Calculated properties

Compound & Space group & Case & Method & Remark & Result & lab value \\
\hline
rhombohedral Sc2AsSb & R-3m & - & DFT (PBEsol) & - & density of states within about 0.2 eV of the Fermi level 0.198 states/eV per atom; mean Fermi velocity 6.665 10⁵ m/s & - \\
Hf3TiC2Se2 & P-3m1 & on the lattice of Hf3TiC2S2 & DFT (r2SCAN) & - & calculated band gap 0.00 eV & - \\
trigonal Pt2Nb2Se5Te3 & P3m1 & - & rVV10 & - & formation energy -0.42 eV/atom & - \\
K2HfRuO6 & Fm-3m & - & MACE-MPA-0 (machine-learned potential) & without LO-TO splitting & highest zone-center phonon 791 cm-1 & - \\
triclinic Al5CoRh2W2 & P-1 & ordered, space group P-1 & DFT (PBEsol) & - & volume 13.7 Å³/atom & - \\
Nb2WSi3C6 & P3m1 & - & DFT (LDA) & - & density of states within about 0.4 eV of the Fermi level 0.392 states/eV per atom & - \\
tetragonal Sr2Ba2Se3Te & I4/mmm & pressure: 4 GPa & DFT (r2SCAN) & - & hole mass (harmonic mean over directions) 0.415 m_e & - \\
tetragonal Zr3Ca4O10 & I4/mmm & cell parameters taken from Sr4Zr3O10 & RS-DDH & - & onset of strong absorption (10 per μm) 6.426 eV; reflectance at 589 nm 9.677 %; refractive index at 589 nm 1.903; extinction coefficient at 589 nm 0.000; refractive index at 193 nm 2.629; extinction coefficient at 193 nm 0.143 & - \\
orthorhombic AlZnHf2 & Pmmm & - & DFT (LDA) & - & density of states within about 0.2 eV of the Fermi level 0.667 states/eV per atom; mean Fermi velocity 3.704 10⁵ m/s & - \\
beta-CuCNS & R3m & +1.6% uniaxial deformation along [11-20], cell otherwise fixed & hybrid DFT (HSE06) & - & calculated smallest direct gap 3.644 eV; hole mass (harmonic mean over directions) 0.699 m_e; energy relative to the unstrained cell 0.680 meV/atom; uniaxial stress, positive in tension 0.460 GPa & CuCNS (rhombohedral beta-CuCNS, R3m): smallest direct gap = 3.84 eV (film, UV-vis absorption) \\
CHN & I4mm & - & r2SCAN+D3(BJ) & - & lattice constant c 4.275 Å; density 1.165 g/cm³; mean distance to the nearest neighbour 1.104 Å & - \\
trigonal Hf2CN4 & P-3m1 & - & DFT (PBEsol) & without LO-TO splitting & highest zone-center phonon 2111 cm-1 & - \\
tetragonal Cu3SbTe4 & I-42m & ε_biax = +3% in the (001) plane & DFT (PBEsol) & - & volume 27.6 Å³/atom & - \\
monoclinic AuAgI4 & C2/m & - & PBEsol+D3(BJ) & doubtful: it includes the strain energy of another functional's geometry & formation energy -0.36 eV/atom & - \\
W3GaC2 & P63/mmc & - & PET-OMat-S (machine-learned potential) & - & lowest optical phonon at the zone centre (negative if imaginary) 39.63 cm⁻¹ & - \\
ZrSe3 & Cmcm & -3% biaxial strain in the (010) plane & GFN1-xTB (tight binding) & doubtful: it relaxed to a cell whose proportions differ from the given one's by over 8% & volume 20.8 Å³/atom & unstrained ZrSe3 (P21/m): volume = 23.74 Å³/atom (diffraction) \\